Task: estimate the PET-OMat-S+D3(BJ) (machine-learned potential) result for C$_2$H$_3$P (space group #36) (remark: doubtful: it relaxed to a cell whose proportions differ from the given one's by over 8%).
Answer: V/N 13.0 A^3/atom

Task: estimate the DFT-PBEsol result for Li$_4$MnVP$_3$O$_{12}$ (space group #1).
Answer: V/N 11.1 A^3/atom

Q: What does vdW-DF3-opt2 give for CoGeOS (space group P4/nmm)?
A: The V/N is 16.8 A^3/atom.

Task: estimate the HSE06+D3 result for PbH$_3$F (space group #62).
Answer: V/N 16.4 A^3/atom

Task: estimate the DFT-r2SCAN result for PtCuAl (space group #74) (under an applied pressure of 10 GPa).
Answer: V/N 12.7 A^3/atom

Task: estimate the PET-OMat-S (machine-learned potential) result for Ag2Li2TiS4 (space group I-42m) (+1% uniaxial strain along [001]).
Answer: V/N 21.5 A^3/atom

Q: What does DFT-r2SCAN give for NiSiP$_2$ (space group #115) (ε$_{biax}$ = +0.5% in the (001) plane)?
A: The V/N is 16.7 A^3/atom.

Task: estimate the rev-vdW-DF2 result for Bi$_2$Sb$_4$SeTe$_8$ (space group #8).
Answer: V/N 32.9 A^3/atom

Q: What does DFT-r2SCAN give for Cs4AsI (space group P4/mmm) (P2/m order with 67% unlike pairs)?
A: The V/N is 58.1 A^3/atom.

Task: estimate the rMS-RPBEl result for cubic Hf3N4 (space group I-43d) (-3% biaxial strain in the (110) plane).
Answer: V/N 10.3 A^3/atom
Experiment gives unstrained Hf3N4 (I-43d) a volume of 10.75 Å³/atom (diffraction).

Task: estimate the DFT-r2SCAN result for PbCdSn$_2$Te$_4$ (space group #10).
Answer: V/N 31.9 A^3/atom

Q: What does SevenNet-l3i5 (machine-learned potential) give for B2 UBi?
A: The V/N is 28.1 A^3/atom.
Experimentally, UBi (Fm-3m) has a volume of 32.22 Å³/atom (diffraction).

Task: estimate the PET-OMat-S (machine-learned potential) result for TiZrO$_4$ (space group #12) (-1.5% uniaxial strain parallel to [001]).
Answer: V/N 13.6 A^3/atom

Q: What does revTPSS give for Cr$_3$Fe$_5$ (space group #65) (remark: doubtful)?
A: The V/N is 10.7 A^3/atom.

Q: What does DFT-HSE06 give for Zr$_2$Ti$_2$Ru$_3$N$_7$ (space group #160)?
A: The V/N is 10.1 A^3/atom.

Q: What does DFT-PBEsol give for TaMnGe (space group P-62m)?
A: The V/N is 14.0 A^3/atom.

Task: estimate the rVV10 result for C$_{22}$H$_{12}$Se$_2$ (space group #1).
Answer: V/N 10.7 A^3/atom

Task: estimate the BLYP result for CsRbV2N4 (space group F-43m) (-3.6% biaxial strain in the (001) plane).
Answer: V/N 18.2 A^3/atom

Q: What does PET-OMAD-S (machine-learned potential) give for Pd$_3$In$_2$Sn$_3$ (space group #166) (under an applied pressure of 10 GPa)?
A: The V/N is 18.2 A^3/atom.

Task: estimate the SevenNet-l3i5 (machine-learned potential) result for Mg2SnO4 (space group I-42d).
Answer: V/N 13.8 A^3/atom

Task: estimate the DFT-PBEsol result for Cu$_2$STe (space group #160) (under an applied pressure of 1.5 GPa).
Answer: V/N 19.7 A^3/atom

Task: estimate the MACE-MPA-0 (machine-learned potential) result for NiPdZn$_{10}$ (space group #44) (+1.5% uniaxial strain parallel to [010]).
Answer: V/N 14.1 A^3/atom

Q: What does DFT-PBEsol give for CuO (space group #12)?
A: The V/N is 9.8 A^3/atom.
When CuO (C2/c) is measured, the volume is 10.13 Å³/atom (diffraction).

Q: What does DFT-PBEsol give for Pd$_3$PtNi$_6$ (space group #6) (54% unlike-species pairs, Pm ordering)?
A: The V/N is 12.3 A^3/atom.